Computed values

Pd4Ag5 (C2/m, No. 12) | r2SCAN meta-GGA | volume: 16.2 Å³/atom
ordered W1.5Mo1.5Ni (P4mm, No. 99) | GGA-PBEsol | bulk modulus: 279 GPa
tetragonal CHN (I4mm), at 1 GPa | r2SCAN+D3(BJ) | volume: 11.4 Å³/atom
zinc-blende MgSe, +3% biaxial strain parallel to (001) | HSE06 hybrid DFT | calculated band gap: 3.43 eV; vs observed: unstrained MgSe (zinc blende, F-43m): band gap 4.05 eV (300 K)
alpha-BiFeO3, [1-100], [11-20] shear strain component = +1.8% | HSE06 hybrid DFT | mean distance to the nearest neighbour: 2.000 Å | shortest distance from Fe to its first shell of neighbours: 1.941 Å | longest distance from Fe to its first shell of neighbours: 2.149 Å
Sr5Pt2Sn (I4/mcm) | OFR2 (remark: doubtful: it includes the strain energy of another functional's geometry) | formation energy: -0.73 eV/atom
LaIrSi (P213, No. 198), 0.5 GPa | OFR2 | calculated band gap: 0.00 eV; vs observed: LaIrSi (P213) at ambient pressure: band gap 0 eV (a metal, no gap)
C12H14N4O2 (P21/c, No. 14), 6 GPa | HLE16 | mean electron effective mass: 2.66 m_e
BaSn2Te3 (P-3m1, No. 164), uniaxial strain ∥ [0001]: +2.4%, transverse dimensions constant | HSE06 hybrid DFT | mean distance to the nearest neighbour: 3.290 Å | shortest distance from Te to its first shell of neighbours: 3.245 Å | longest distance from Te to its first shell of neighbours: 3.489 Å
TlNbF8 (Amm2, No. 38) | evGW0@r2SCAN | calculated band gap: 4.46 eV
Y2Ga2Si2N (I4/mmm, No. 139) | r2SCAN meta-GGA | density of states within about 0.2 eV of the Fermi level: 0.346 states/eV per atom
GaAl2P3 (P3m1) | r2SCAN meta-GGA | shear modulus (Hill average): 53.99 GPa | Young's modulus (Hill average): 135.0 GPa | elastic constant C11: 172.0 GPa | elastic constant C12: 54.75 GPa | elastic constant C13: 43.95 GPa
CdZn3GeO6 (R3m), on the lattice of CdZn3SnO6 | GGA-PBEsol | calculated band gap: 0.00 eV
perovskite KZnF3 (Pm-3m) | GGA-PBEsol | static dielectric constant: 9.6; vs observed: static permittivity 8.85
ordered Sr0.5Ca0.5SnO3 (P4/mmm, No. 123) | DD-r2SCANH | calculated smallest direct gap: 4.619 eV
ordered Sn1.5SiGe0.5N4 (Cm, No. 8) | r2SCAN meta-GGA | mean electron effective mass: 0.25 m_e